{"compound": "rutile TaO2", "space_group": "P42/mnm", "system": "+0.75% uniaxial strain along [100]", "method": "v2-sregTM", "density of states N(E) averaged over approximately EF ± 0.2 eV [states/eV per atom]": 0.376}
{"compound": "EuNi2Sb2", "space_group": "I4/mmm", "method": "PBEsol", "lattice parameter a [angstrom]": 4.319, "c lattice constant [angstrom]": 10.62, "mass density [g/cc]": 8.596, "mean distance to the closest neighbouring atom [angstrom]": 2.656}
{"compound": "wolframite nickel(II) tungstate", "system": "-1% (010) biaxial strain", "expt.": "unstrained NiWO4 (P2/c): ordered moment 2.25 μB (single crystal, for Ni, single-crystal neutron diffraction)", "method": "LAK", "largest single-site spin moment (m_max) [Bohr magnetons]": 1.690}
{"compound": "In2Al2NAs3", "space_group": "Pmm2", "method": "revTPSS", "density of states N(E) averaged over approximately EF ± 0.2 eV [states/eV per atom]": 0.028}
{"compound": "Ba3CdO4", "space_group": "Cmmm", "method": "LDA", "Voigt–Reuss–Hill shear modulus [GPa]": 27.93, "Young's modulus (Voigt–Reuss–Hill average) [GPa]": 74.27, "Poisson's ratio νH in the Hill approximation": 0.330, "isotropic aggregate VP [km s⁻¹]": 4.055, "S-wave velocity of the polycrystalline material [km s⁻¹]": 2.044}
{"compound": "MoRh6Ga", "space_group": "P4/mmm", "system": "uniaxial strain ∥ [100]: +2.4%", "method": "optB88-vdW", "density of states N(E) averaged over approximately EF ± 0.2 eV [states/eV per atom]": 0.682}
{"compound": "Cu4In3Sb", "space_group": "Cmmm", "method": "PBEsol", "formation energy [eV per atom]": 0.22}
{"compound": "Zr2Sn", "space_group": "P4/nmm", "system": "lattice fixed to that of Zr2Ge", "method": "r²SCAN", "mean distance to the closest neighbouring atom [angstrom]": 2.804, "avg. NN distance at the Sn site (9 neighbors) [angstrom]": 2.884}
{"compound": "AlBiS", "space_group": "Cmc21", "system": "-1% biaxial strain in the (001) plane", "method": "PBEsol", "remark": "doubtful", "strain energy [meV/atom]": 1.539}
{"compound": "W3Sn", "space_group": "Pm-3n", "method": "r²SCAN", "density of states N(E) averaged over approximately EF ± 0.2 eV [states/eV per atom]": 0.497, "Voigt–Reuss–Hill shear modulus [GPa]": 119.4, "Young's modulus (Voigt–Reuss–Hill average) [GPa]": 310.9, "stiffness matrix element C11 [GPa]": 488.1, "stiffness matrix element C12 [GPa]": 147.6, "stiffness matrix element C44 [GPa]": 93.91}
{"compound": "CaMgAg3AuIn2", "space_group": "R-3m", "method": "PBEsol", "formation energy [eV per atom]": -0.30}
{"compound": "Rb4AuI2Cl", "space_group": "P-1", "method": "HSE06", "average volume per atom [Å³ per atom]": 46.6}
{"compound": "CaYPd2As2", "space_group": "P-3m1", "method": "TM", "density of states N(E) averaged over approximately EF ± 0.2 eV [states/eV per atom]": 0.357}
{"compound": "PdCuSn4", "space_group": "P4/mmm", "system": "uniaxial strain ∥ [001]: +0.75%", "method": "r2SCAN+SOC", "theoretical energy band gap [eV]": 0.00}
{"compound": "TaNiGa", "space_group": "P-62m", "method": "r²SCAN", "average volume per atom [Å³ per atom]": 14.1}
{"compound": "arsenic dioxide (AsO2)", "space_group": "Im-3m", "method": "r2SCAN+D3(BJ)", "density of states N(E) averaged over approximately EF ± 0.4 eV [states/eV per atom]": 0.434}
{"compound": "Pd9CuSn2", "space_group": "P4/mmm", "system": "uniaxial strain ∥ [110]: -1%", "method": "PET-OMat-S (machine-learned potential)", "strain energy [meV/atom]": 0.561, "uniaxial normal stress (compression negative) [GPa]": -1.152}
{"compound": "ScAg3As2O8", "space_group": "C2/m", "system": "+0.8% biaxial strain in the (100) plane", "method": "r²SCAN", "strain energy [meV/atom]": 0.506, "average in-plane stress (σxx + σyy)/2 (tensile > 0) [GPa]": 0.987}
{"compound": "Sr2Pb4O4BrCl3", "space_group": "P1", "system": "-3% (001) biaxial strain", "method": "HSE06", "theoretical energy band gap [eV]": 3.10}
{"compound": "Y6PdIn2", "space_group": "P-62m", "system": "shear strain of +2.4% between the [1-100] and [11-20] directions", "method": "r²SCAN", "density of states N(E) averaged over approximately EF ± 0.2 eV [states/eV per atom]": 1.375, "strain energy [meV/atom]": 1.182, "σ_shear [GPa]": 0.573}
{"compound": "chalcopyrite silver gallium diselenide", "method": "GLLB-SC", "directionally averaged hole effective mass (harmonic mean) [mₑ]": 0.237}
{"compound": "PtRu8", "space_group": "I4/mmm", "method": "MACE-MPA-0 (machine-learned potential)", "stiffness matrix element C44 [GPa]": 251.1, "Poisson's ratio νH in the Hill approximation": 0.235, "isotropic aggregate VP [km s⁻¹]": 6.671, "S-wave velocity of the polycrystalline material [km s⁻¹]": 3.924, "Debye temperature (elastic) [K]": 535.0}
{"compound": "SrCa2Cr3Ni3P6", "space_group": "F222", "system": "external pressure of 6 GPa", "method": "r²SCAN", "lattice parameter a [angstrom]": 5.359, "cell length b [angstrom]": 10.52, "c lattice constant [angstrom]": 16.08, "mass density [g/cc]": 5.024, "mean distance to the closest neighbouring atom [angstrom]": 2.384, "minimum first-shell coordination distance d_min of Sr [angstrom]": 3.066}
{"compound": "Cr3Al2B2", "space_group": "Cmmm", "method": "PET-OMat-S (machine-learned potential)", "remark": "not the ground state", "average volume per atom [Å³ per atom]": 10.7}